crystal & space group & method & volume [Å³/atom] & experiment \\
\hline
Cr$_{8}$Hf$_{7}$MoF$_{48}$ & I4/mmm & r²SCAN+U & 17.0 & - \\
La$_{2}$O$_{2}$(SO$_{4}$) & C2/c & HSE06 hybrid DFT & 13.8 & - \\
La$_{3}$Ni$_{2}$Sn$_{3}$ & Cmcm & r²SCAN+rVV10 & 24.8 & - \\
Pr3SnC & Pm-3m & r2SCAN meta-GGA & 27.4 & - \\
Y$_{2}$SeS & R3m & r2SCAN meta-GGA & 22.9 & - \\
Cu$_{2}$InSe$_{2}$S & C2/m & HSE06 hybrid DFT & 22.3 & - \\
Ti$_{8}$O$_{13}$ & P$\bar{1}$ & r2SCAN meta-GGA & 10.7 & - \\
GeSe & Cmcm & r²SCAN+rVV10 & 26.2 & GeSe (Pnma): volume 22.57 Å³/atom (diffraction) \\
Ti$_{7}$NbO$_{16}$ & Immm & r²SCANh & 10.5 & - \\
CePdSb & P63/mmc & r2SCAN meta-GGA & 24.9 & - \\
MgNi$_{3}$C & Pm$\bar{3}$m & r2SCAN meta-GGA & 10.8 & - \\
B1 NbC & - & DFT (PBEsol) & 11.0 & volume 11.16 Å³/atom (diffraction) \\
Nd3Ru2Ga3 & Cmcm & r2SCAN meta-GGA & 21.5 & - \\
ZrPdGe & Pnma & r2SCAN meta-GGA & 17.1 & - \\
Pt$_{8}$Ga$_{7}$Sn$_{8}$Sb & F$\bar{4}$3m & r2SCAN meta-GGA & 20.3 & - \\
fergusonite-type NdTaO$_{4}$ & - & r2SCAN meta-GGA & 13.3 & volume 13.06 Å³/atom (diffraction) \\
CaThNb2O8 & C2 & r2SCAN meta-GGA & 13.0 & - \\
TiNb$_{7}$Si$_{8}$O$_{32}$ & I$\bar{4}$2m & r2SCAN meta-GGA & 10.6 & - \\
Ti$_{7}$GeNb$_{8}$Sb$_{8}$O$_{48}$ & P1 & r²SCANh & 12.1 & - \\
PdHf14ZrO32 & P1 & r2SCAN meta-GGA & 11.5 & - \\
Ti$_{11}$IrB$_{24}$ & R$\bar{3}$m & r2SCAN meta-GGA & 8.5 & - \\
Na$_{2}$Mo$_{3}$Te$_{3}$O$_{16}$ & C2 & r2SCAN meta-GGA & 14.1 & volume 14.07 Å³/atom (293 K, diffraction) \\
SrLaAgS$_{3}$ & C2/m & r2SCAN meta-GGA & 25.2 & - \\
SrTi$_{3}$N & P4/mmm & r2SCAN meta-GGA & 17.6 & - \\